First-principles data

Stillinger-Weber (force field) predicts that Cd2Zn3Se4Te (space group Imm2) (remark: without LO-TO splitting) has an ω_max(Γ) of 323 cm-1.
PET-OMat-S (machine-learned potential) gives TaNbP4 (space group Cm) (remark: without LO-TO splitting) an ω_max(Γ) of 388 cm-1.
SevenNet-l3i5 (machine-learned potential) predicts that rhombohedral ordered Hf0.75Ti0.25C (space group R-3m) (remark: without LO-TO splitting) has an ω_max(Γ) of 723 cm-1.
PET-OMAD-S (machine-learned potential) gives InGa4P5 (space group Imm2) (remark: without LO-TO splitting) an ω_max(Γ) of 371 cm-1.
PET-OMat-S (machine-learned potential) gives orthorhombic PdNiGe2 (space group Pmm2) (remark: without LO-TO splitting) an ω_max(Γ) of 242 cm-1.
DFT (PBEsol) predicts that orthorhombic PdNi3 (space group Pmmm) (remark: without LO-TO splitting) has an ω_max(Γ) of 273 cm-1.
PET-OMAD-S (machine-learned potential) gives trigonal PbSnSSe (space group P3m1) (remark: without LO-TO splitting) an ω_max(Γ) of 197 cm-1.
DFT (PBEsol) predicts that rhombohedral MgGeN2 (space group R3m) (remark: without LO-TO splitting) has an ω_max(Γ) of 822 cm-1.
PET-OMat-S+D3(BJ) (machine-learned potential) gives monoclinic YSc4N5 (space group C2/m) (remark: without LO-TO splitting) an ω_max(Γ) of 618 cm-1.
DFT (PBE) gives trigonal ordered Sn0.5Si1.5GeC (space group P3m1) (remark: without LO-TO splitting) an ω_max(Γ) of 715 cm-1.
PET-OMat-S+D3(BJ) (machine-learned potential) gives K3Na2Cl5 (space group Immm) (remark: without LO-TO splitting) an ω_max(Γ) of 208 cm-1.
MACE-MPA-0 (machine-learned potential) predicts that trigonal RuCoNi (space group P3m1) (remark: without LO-TO splitting) has an ω_max(Γ) of 240 cm-1.
MEAM (force field) gives Pd2Ni3 (space group C2/m) (remark: without LO-TO splitting) an ω_max(Γ) of 243 cm-1.
DFT (PBEsol) gives hexagonal ordered NiS0.5Se0.5 (space group P-6m2) (remark: without LO-TO splitting) an ω_max(Γ) of 244 cm-1.
DFT (PBEsol) gives orthorhombic RuCuAl2 (space group Cmme) (remark: without LO-TO splitting) an ω_max(Γ) of 491 cm-1.
PET-OMat-S (machine-learned potential) gives orthorhombic Ti2CrN3 (space group Immm) (remark: without LO-TO splitting) an ω_max(Γ) of 578 cm-1.
PET-OMat-S (machine-learned potential) gives monoclinic Fe2PtNi (space group C2/m) (remark: without LO-TO splitting) an ω_max(Γ) of 248 cm-1.
DFT (PBEsol) predicts that Zn5S4Te (space group I-4m2) (remark: without LO-TO splitting) has an ω_max(Γ) of 317 cm-1.
PET-OMat-S+D3(BJ) (machine-learned potential) gives monoclinic BiSbSe2Te (space group P2/m) (remark: without LO-TO splitting) an ω_max(Γ) of 175 cm-1. In experiments on BiSbSe2Te (alloy, R-3m), the highest zone-centre phonon is 186.6 cm⁻¹ (5 K, Raman).
DFT (PBE) gives monoclinic Ge2SiC3 (space group Cm) (remark: without LO-TO splitting) an ω_max(Γ) of 917 cm-1.
DFT (PBEsol) gives orthorhombic MoB4 (space group Immm) (remark: without LO-TO splitting) an ω_max(Γ) of 880 cm-1.
PET-OMat-S (machine-learned potential) gives trigonal GaVGe2 (space group P3m1) (remark: without LO-TO splitting) an ω_max(Γ) of 303 cm-1.
PET-OMat-S (machine-learned potential) gives orthorhombic Co3NiCu (space group Imm2) (remark: without LO-TO splitting) an ω_max(Γ) of 260 cm-1.
PET-OMat-S (machine-learned potential) gives tetragonal InGa2Sb3 (space group I-4m2) (remark: without LO-TO splitting) an ω_max(Γ) of 200 cm-1.